HfTiS2Se2 [P2/m] was studied in PBE+D3(BJ) (remark: doubtful), where its density of states within about 0.2 eV of the Fermi energy equals 0.131 states/eV per atom. A sheet of WMoO6 [Pmc21] (3 layers) was studied in r²SCAN+rVV10, where its cleaving energy equals 0.5 J/m^2. A 2D slab of molybdenum trioxide-II (2 layers) was studied in SCAN, where its harmonic mean of the directional hole effective masses equals 1.169 m_0. A neutral Si antisite on the Mg site (SiMg) (6-fold site) in Mg4SnSiO8 [#10] (28-atom cell) was studied in DFT-PBE, where its average displacement of first-nearest-neighbor atoms away from the defect site equals 0.060 Å and its maximum atomic displacement in the host lattice equals 0.518 Å. The (11-20) surface plane of WC-type molybdenum phosphide (8.1 Å film) was studied in r²SCAN+SOC, where its work function equals 4.6 eV. PtSeTe [#156] was studied in DFT-PBE (remark: doubtful), where its density of states within about 0.4 eV of the Fermi energy equals 0.319 states/eV per atom. A neutral Zr self-interstitial (Zr_i) in Zr3TiO8 [#121] (24-atom cell, from the pure elements) was studied in SevenNet-l3i5 (machine-learned potential), where its formation enthalpy equals 1.7 eV. InGa2Al2Sb5 [#160] was studied in PET-MAD-S 1.6 (machine-learned potential), where its cell volume per atom equals 30 Å^3/atom. A substitutional Sb impurity at the Te site (SbTe) (site 3 of 3) in Mo4S4SeTe3 [#156] (1 in 9) was studied in rev-vdW-DF2, where its a-axis length equals 3.325 Å, its unit cell dimension c equals 25.88 Å, its ⟨d⟩ from the doped site to its 3 NNs equals 2.771 Å and its ΔV/V (per-atom volumes) equals -0.626 %. Ta2W4CN5 [#8] was studied in SCAN, where its density of states within about 0.4 eV of the Fermi energy equals 0.389 states/eV per atom. Within DFT (LDA), the (10-10) surface plane of LiMg2 [#155] (7.9 Å film) (remark: doubtful: it includes the strain energy of another functional's geometry) is found to have an E_surf of 0.9 J/m^2. Within optB88-vdW, NbMoW2Se8 [#25] (remark: doubtful: it includes the strain energy of another functional's geometry) is found to have an energy relative to the composition-weighted average of NbW3Se8 and NbMo3Se8 in their Pmm2 forms of 0.545 meV/atom. The (11-20) surface of In2GaAs3 [P3m1] (4.2 Å film) was studied in DFT-PBEsol, where its ionization potential (IP) equals 5.2 eV. Within DFT-HSE06, magnesium oxide (MgO) [#225] is found to have a computed max. energy gap near EF of 6.500 eV and a computed energy gap between occupied and unoccupied states of 6.500 eV. Experimentally, it has a band gap of 7.8 eV. Within HSE06@PBE, a 2D slab of SnPtSe4 is found to have an electron affinity of 4.4 eV. A neutral Si vacancy (next to 1 Mo, 5 Si, 3 Ta and 1 W) in TaWMoSi6 [Fmm2] (27-atom cell, from the pure elements) was studied in DFT-r2SCAN, where its formation enthalpy equals 2.8 eV. Within MACE-MPA-0 (machine-learned potential), a neutral Sb antisite on the In site (SbIn) in InAlAsSb [#156] (36-atom cell, from the pure elements) is found to have a formation enthalpy of 1.2 eV. TaWSi4 [F222] was studied in DFT-PBE, where its cell volume per atom equals 14 Å^3/atom. Sn2SSe3 [#6] was studied in HSE06@PBE, where its computed max. energy gap near EF equals 1.130 eV and its computed energy gap between occupied and unoccupied states equals 1.130 eV. Within DFT-PBEsol, a neutral Al-on-In antisite (site 1 of 3) in In3Al3P2Sb4 [P3m1] (36-atom cell, from the pure elements) is found to have a formation enthalpy of -0.2 eV. Within DFT-PBEsol, Li3Mg [#225] is found to have a density of states within about 0.4 eV of the Fermi energy of 0.496 states/eV per atom, a Hill-averaged shear modulus GH of 6.75 GPa, a Hill Young's modulus EH of 18.12 GPa, a mixing energy relative to Li and Mg in the Im-3m structure of -31.73 meV/atom and a νH of 0.343. Within DFT-PBEsol, Y3InAs2Br6 [#69] is found to have a computed E_gap of 0.0 eV. The (100) surface plane of LaSbTe [#129] (8.8 Å film) was studied in DFT-PBEsol, where its ionization potential (IP) equals 4.3 eV. Within DFT-PBE, a substitutional Hg impurity at the Al site (HgAl) in Cu2InAlO4 [#2] (1 in 4) (remark: doubtful) is found to have a substitution energy E_sub of 6.7 eV.